Simulation summary

We ran r2SCAN on the (001) face of K₂O₅Ti₂ (C2/m) and found that its surface energy σ is 0.4 J m⁻².
We ran r2SCAN on ordered Mg₀.₅Cd₀.₅SiAs₂ (I4̄) and found that its magnetic moment is 0.0 Bohr magnetons per atom.
We ran r2SCAN on Ba5Ga6O14 (Cmc21) and found that its mean atomic volume is 16 A^3/atom.
In the lab, As2CdSi (I-42d) shows a band gap of 1.55 eV (chalcopyrite) and a band gap of 1.6 eV. When chalcopyrite As₂CdSi is calculated with QSGW with the vertex, the bandgap Eg (QSGW + vertex) is 1.56 eV and the Eg^dir (QSGW + vertex) is 1.56 eV.
When AlPr₂Zn₇ (P4̄m2) is calculated with r2SCAN, the volumetric mass density is 6.73 g/cm³, the E_hull (compound itself excluded from the hull) is 4 meV per atom and the electronic density of states at the Fermi level N(EF) is 0.52 per eV per atom.
We ran HSE06 on BaCaGe (Pnma) and found that its heat of formation is -0.6 eV/atom.
We ran r2SCAN on Cu₂SSiTe₃Zn (P1) (window: 150 450) and found that its frequency of the strongest IR mode between 150 and 450 cm⁻¹ is 414 1/cm, its integrated intensity of the strongest infrared band in the 150–450 cm⁻¹ region is 516 km/mol per formula unit, its integrated infrared intensity per unit volume over the 150–450 cm⁻¹ region is 7.78 km/mol per Å³, its IR intensity ratio I_max(150–450 cm⁻¹)/I_total(full spectrum) is 33 % and its maximum zone-center phonon frequency without the nonanalytic correction is 414 1/cm.
We ran r2SCAN+rVV10 on AgBHg₂S₄ (Pmn2₁) and found that its heat of formation is -0.3 eV/atom.
We ran r2SCAN on C₃HfZr₂ (P3̄m1) and found that its mean atomic volume is 13 A^3/atom.
When AcCsNb₂O₇ (P4/mmm) is calculated with Boltzmann equation in r2SCAN, the Wigner coherence term as a fraction of the total lattice thermal conductivity at 300 K (r2SCAN, Boltzmann transport) is 13.78 %, the κL,max/κL,min (r2SCAN, 300 K) is 4.34, the lowest directional κL at 300 K (r2SCAN) is 0.91 W m⁻¹ K⁻¹, the r2SCAN average phonon linewidth-to-frequency ratio at 300 K is 4.9 % and the average κL at 300 K (BTE, r2SCAN) is 2.94 W m⁻¹ K⁻¹.
We ran r2SCAN+rVV10 on Al₆Mg₄O₁₃ (I4̄3m) and found that its mean atomic volume is 12 A^3/atom.
When HfMn (Fd3̄m) is calculated with r2SCAN, the heat of formation is -0.1 eV/atom.
We ran G0W0@r2SCAN on TaV3 (Fm-3m) (start: r²SCAN) and found that its G0W0 electron lifetime at 2 eV is 6.3 fs, its electron IMFP at 2 eV (G0W0) is 2.2 nm, its G0W0 quasiparticle lifetime of holes 2 eV below the Fermi level is 2.6 fs, its inelastic mean free path (IMFP) of 2 eV holes from G₀W₀ is 0.8 nm and its electron IMFP at 5 eV (G0W0) is 0.5 nm.
We ran r2SCAN on MgGa5O8 (F-43m) and found that its bulk modulus B0 is 182 GPa.
As measured, CoNbSn (F-43m) has a thermal conductivity of 9.8 W/(m K) (polycrystal, 323 K, less the electrons' part, laser flash) and a thermal conductivity of 10.8 W/(m K) (polycrystal, 95% dense, 295 K, less the electrons' part, laser flash). We ran r2SCAN on CoNbSn half-Heusler and found that its lattice thermal conductivity along the a axis at 300 K from the Boltzmann transport equation with r2SCAN is 22.62 W m⁻¹ K⁻¹, its κph(300 K) parallel to b from the Peierls–Boltzmann equation at the r²SCAN level is 22.62 W m⁻¹ K⁻¹, its κL,c(300 K) from DFT (r2SCAN) + phonon BTE is 22.62 W m⁻¹ K⁻¹, its phonon mean free path at 50% cumulative lattice thermal conductivity at 300 K (BTE, r2SCAN) is 56.6 nm, its average LTC at 300 K excluding isotope scattering, from r2SCAN Boltzmann transport calculations is 23.33 W m⁻¹ K⁻¹ and its four-phonon scattering fraction for heat-carrying modes at 300 K from the Boltzmann transport equation with r2SCAN is 3.1 %.
We ran r2SCAN+U on the (112̄0) face of NiO₃Ti (R3c) and found that its E_vac − E_VBM is 6.8 eV.
We ran G0W0@r2SCAN on AgInMg₂S₄ (Cm) and found that its onset of fast impact ionization (II) by conduction electrons in one-shot GW is 8.17 eV, its one-shot GW band gap adopted for the impact-ionization rate calculation is 2.03 eV and its hot-electron lifetime 15 eV above the conduction band edge (G0W0) is 0.70 fs.
We ran r2SCAN on B₂CEu₂Os₂ (C2/m) and found that its calculated electronic band gap is 0.0 eV.
When TiNiSi-type LaPdSn is calculated with PBEsol, the shear modulus is 28 GPa and the elastic modulus is 76 GPa.
When ordered Cd₀.₅Zn₀.₅Te₀.₅Se₀.₅ (R3m) is calculated with MPB, on r2SCAN+rVV10 with the gap of HSE06, the minimum center-to-center spacing of two waveguides at a wavelength of 1550 nm is 1491 nm.
We ran r2SCAN on Al₆BFe₁₀ (P3̄1m) and found that its volumetric mass density is 5.85 g/cm³, its E_hull (compound itself excluded from the hull) is 120 meV per atom, its cohesive energy (E_coh) is 4.50 eV/atom and its electronic density of states at the Fermi level N(EF) is 0.54 per eV per atom.
We ran r2SCAN on HgK₃O (P2₁/m) and found that its volumetric mass density is 3.81 g/cm³, its E_hull (compound itself excluded from the hull) is 37 meV per atom, its cohesive energy (E_coh) is 1.94 eV/atom and its electronic density of states at the Fermi level N(EF) is 0.16 per eV per atom.
We ran PBEsol, with HSE06's band energies on ordered AgGa₀.₅Al₀.₅S₂ (I4̄) and found that its acoustic-phonon resistivity share ρac/ρ for electrons (nearest 5%) is 5 %, its momentum relaxation time τm of electrons is 47 fs, its mobility of electrons along the most favourable axis, calculated with full matrix elements is 370 cm² V⁻¹ s⁻¹, its magnitude of the thermoelectric power α for electron doping of 10¹⁸ cm⁻³ within that model is 260 μV/K, its electron density-of-states effective mass (HSE06) is 0.22 mₑ and its ab-plane electron mobility μe for tetragonal, trigonal or hexagonal symmetry is 360 cm² V⁻¹ s⁻¹.
When Cd3Te2S (Cc) is calculated with HSE06, the heat of formation is -0.6 eV/atom.